DFT results

According to HSE06 hybrid DFT, In<sub>3</sub>Al<sub>2</sub>P<sub>5</sub> (Cm, no. 8) has a calculated smallest direct gap of 2.271 eV. Experimentally, In3Al2P5 (alloy, P63mc) has a band gap of 2.23 eV (nanostructure, 300 K, photoluminescence).

At the DFT (PBEsol) level, Ti2Bi (I4/mmm) shows a density of states within about 0.4 eV of the Fermi level of 1.243 states/eV per atom.

At the r2SCAN+SOC level, Al<sub>Si</sub> in La<sub>2</sub>Ru<sub>2</sub>GeSi (P4mm, no. 99) (1 in every 4 substituted) shows a density of states within about 0.4 eV of the Fermi level of 0.679 states/eV per atom.

At the r2SCAN meta-GGA level, K<sub>2</sub>Cd<sub>3</sub>SnP<sub>4</sub> (P1, no. 1) shows a lattice constant a of 4.313 Å, a lattice constant b of 7.497 Å and a lattice constant c of 9.143 Å.

At the DFT (PBEsol) level, Sr<sub>2</sub>GaNbO<sub>6</sub> (I4/m, no. 87) shows a calculated smallest direct gap of 3.507 eV. Measurements on it find a band gap of 3.8 eV (powder, diffuse reflectance).

At the N12 level, a (100)-oriented film of Ag<sub>2</sub>Sn (thickness of about 7 Å, with substitution of the outermost Sn by In) (remark: doubtful) shows a work function of 3.68 eV.

According to rVV10, LaNiBi (P6<sub>3</sub>/mmc, no. 194) has a density of states within about 0.4 eV of the Fermi level of 0.579 states/eV per atom.

At the HSE06 hybrid DFT level, neutral Al<sub>i</sub> in Ga<sub>6</sub>AlP<sub>3</sub>As<sub>4</sub> (Cm, no. 8) (42-atom host supercell) (remark: doubtful: a label or description may not fit the structure that was computed) shows a calculated widest gap near the Fermi level of 1.391 eV and a calculated gap between filled and empty levels of 0.000 eV.

According to PET-MAD-S 1.6+D3(BJ) (machine-learned potential), Ta<sub>Sn</sub> (site 1 of 2) in ZrSnS<sub>4</sub> (P1, no. 1) (1 in every 4 substituted) has a substitution energy of -2.28 eV.

At the r2SCAN+SOC level, Y<sub>La</sub> (9-fold site) in La<sub>4</sub>NiGa<sub>3</sub> (Pmm2, no. 25) (1 in every 16 substituted) (remark: doubtful: it includes the strain energy of another functional's geometry) shows a substitution energy of -0.14 eV.

At the r2SCAN meta-GGA level, TiW<sub>2</sub>(001) surface (I4/mmm, no. 139) (t<sub>film</sub> = 9.5 Å) shows a work function of 3.99 eV.

According to HSE06 hybrid DFT, Sb<sub>B</sub> in zinc-blende BP (F-43m, no. 216) (1 in every 27 substituted) has a calculated widest gap near the Fermi level of 1.505 eV and a calculated gap between filled and empty levels of 0.000 eV. Experimentally, undoped BP (F-43m) has a band gap of 2.0 eV (298 K).

At the r2SCAN meta-GGA level, the (11-20) surface of V2IrC (R3m) (7.1 Å film) shows a density of states within about 0.2 eV of the Fermi level of 0.831 states/eV per atom.

At the HSEsol level, TiSn<sub>2</sub>(010) surface (Fddd, no. 70) (t<sub>film</sub> = 9.7 Å) (remark: doubtful: it includes the strain energy of another functional's geometry) shows a surface energy of 1.10 J/m2.

According to r2SCAN+rVV10, Co<sub>2</sub>PtNi (I4/mmm, no. 139) (remark: doubtful: it includes the strain energy of another functional's geometry) has an energy of formation of -0.10 eV/atom.

At the r2SCAN+SOC level, Sn<sub>Sb</sub> in Sc<sub>4</sub>CSb<sub>2</sub> (I4/mmm, no. 139) (1 in every 10 substituted) shows a density of states within about 0.4 eV of the Fermi level of 0.710 states/eV per atom.